With HSE06 hybrid DFT, we obtain for the (11-20) facet of MgZrN$_{2}$ in R-3m, no. 166 (d$_{slab}$ = 8.0 Å) a conduction band minimum below the vacuum level of 2.60 eV. Calculations on the (100) facet of SnSi$_{2}$Ge$_{3}$ in I-4m2, no. 119 (H-terminated 4.0 Å slab) with GGA-PBEsol yield a conduction band minimum below the vacuum level of 3.28 eV. With GGA-PBEsol, we obtain for the (10-10) facet of wurtzite silicon carbide (H-terminated 13.3 Å slab) a conduction band minimum below the vacuum level of 2.47 eV. With r²SCAN+rVV10, we obtain for the (10-10) facet of magnesium sulphide in P6$_{3}$mc, no. 186 (d$_{slab}$ = 3.5 Å) a conduction band minimum below the vacuum level of 3.40 eV. With HSE06 hybrid DFT, we obtain for the (100) surface of HfTiO4 in P21 (9.9 Å film) a conduction band minimum below the vacuum level of 4.43 eV. With HSE03, we obtain for a neutral vacant titanium site in a sheet of TiSTe (biaxial strain ε$_{∥}$ = +3%, cell size 36 atoms) (remark: doubtful) a conduction band minimum below the vacuum level of 5.53 eV. With HSE06@PBE, we obtain for the (11-20) facet of SrSnMoO$_{6}$ in P312, no. 149 (d$_{slab}$ = 5.3 Å) a conduction band minimum below the vacuum level of 4.87 eV. Calculations on a two-dimensional crystal of stannous oxide in Pmn2$_{1}$, no. 31 (layer count 2) with HSE06 hybrid DFT yield a conduction band minimum below the vacuum level of 2.85 eV. When SnO (P4/nmm) is measured, the electron affinity is 3.8 eV (printed film about 4 nm thick, UPS). With GGA-PBEsol, we obtain for the (11-20) facet of AlBN$_{2}$ in R3m, no. 160 (d$_{slab}$ = 5.7 Å) a conduction band minimum below the vacuum level of 2.89 eV. With rev-vdW-DF2, we obtain for a sheet of α-GeSe in Pnma (3 layers) a conduction band minimum below the vacuum level of 3.85 eV. Experiment gives GeSe (Pnma) an electron affinity of 4.27 eV (ionisation energy less the band gap). With DFT-LDA, we obtain for the (11-20) facet of GeSi$_{3}$ in P3m1, no. 156 (H-terminated 7.7 Å slab) a conduction band minimum below the vacuum level of 3.40 eV. With HSE06+D3(BJ), we obtain for the (0001) facet of corundum-type indium(III) sulfide (d$_{slab}$ = 8.8 Å) a conduction band minimum below the vacuum level of 4.76 eV. With r2SCAN meta-GGA, we obtain for the (100) facet of GaB$_{2}$N$_{3}$ in Imm2, no. 44 (d$_{slab}$ = 5.4 Å) a conduction band minimum below the vacuum level of 3.29 eV. With GGA-PBE, we obtain for the (110) facet of GaAlN$_{2}$ in P4/mmm, no. 123 (d$_{slab}$ = 4.1 Å) a conduction band minimum below the vacuum level of 3.25 eV. With HSE06 hybrid DFT, we obtain for the (10-10) surface of SrMg2FeH8 in P-3m1 (3.9 Å film) (remark: doubtful) a conduction band minimum below the vacuum level of 1.48 eV. With r2SCAN meta-GGA, we obtain for the (11-20) facet of PbZnS$_{2}$ in R3m, no. 160 (d$_{slab}$ = 5.8 Å) a conduction band minimum below the vacuum level of 3.49 eV. With PBEsol+U, we obtain for the (001) facet of karrooite (magnesium dititanate) (d$_{slab}$ = 5.0 Å) a conduction band minimum below the vacuum level of 2.45 eV. With GGA-PBE, we obtain for the (010) facet of Mg$_{2}$CdHgTe$_{4}$ in Cm, no. 8 (d$_{slab}$ = 11.7 Å) a conduction band minimum below the vacuum level of 3.99 eV. Calculations on a neutral vacant selenium site (site 3 of 4) in a sheet of BiSb$_{3}$Se$_{4}$Te$_{2}$ (supercell size: 20 atoms) with HSE06@PBE yield a conduction band minimum below the vacuum level of 4.33 eV. With RPBE, we obtain for a sheet of In2Ga4Se3S3 (remark: doubtful) a conduction band minimum below the vacuum level of 4.24 eV. Calculations on a two-dimensional crystal of rucklidgeite (PbBi$_{2}$Te$_{4}$) (thickness 1 layer) with rev-vdW-DF2 yield a conduction band minimum below the vacuum level of 4.54 eV. With GGA-PBE, we obtain for the (11-20) facet of NaBiSe$_{2}$ in R3m, no. 160 (d$_{slab}$ = 7.4 Å) a conduction band minimum below the vacuum level of 3.60 eV. Calculations on a two-dimensional crystal of epsilon-gallium(II) selenide (thickness 1 layer) with rev-vdW-DF2 yield a conduction band minimum below the vacuum level of 4.07 eV. Measurements on GaSe (phase not stated) find an electron affinity of 3.35 eV. With DFT-LDA, we obtain for a sheet of ZrSe3 in P21/m (1 layer) a conduction band minimum below the vacuum level of 4.99 eV. Calculations on a two-dimensional crystal of Al$_{4}$In$_{2}$TeSe$_{3}$S$_{2}$ with r²SCAN+D4 (remark: doubtful) yield a conduction band minimum below the vacuum level of 3.80 eV. With DFT-LDA, we obtain for a two-dimensional crystal of GST124 in R3m, no. 160 (thickness 1 layer) (remark: doubtful) a conduction band minimum below the vacuum level of 3.65 eV. With HSE06@PBE, we obtain for the (010) facet of α-lead(II) fluoride (d$_{slab}$ = 7.7 Å) a conduction band minimum below the vacuum level of 1.89 eV. Calculations on the (10-10) facet of wurtzite indium(III) nitride (d$_{slab}$ = 9.2 Å) with GGA-PBE yield a conduction band minimum below the vacuum level of 4.75 eV. In the lab, InN (P63mc) shows an electron affinity of 5.8 eV (approximate value). With HSEsol, we obtain for a two-dimensional crystal of PbSnI$_{2}$Br$_{2}$ a conduction band minimum below the vacuum level of 4.15 eV. With DFT-LDA, we obtain for a sheet of GeSn2S3Se3 in Cm (2 layers) (remark: doubtful) a conduction band minimum below the vacuum level of 5.61 eV. With HSE06 hybrid DFT, we obtain for a neutral Te vacancy (next to 2 Bi and 1 Sb) in a sheet of BiSbTe3 (20-atom cell) (remark: doubtful) a conduction band minimum below the vacuum level of 4.25 eV. With r2SCAN meta-GGA, we obtain for the (010) facet of TiVO$_{4}$ in Pc, no. 7 (d$_{slab}$ = 9.1 Å) a conduction band minimum below the vacuum level of 5.42 eV.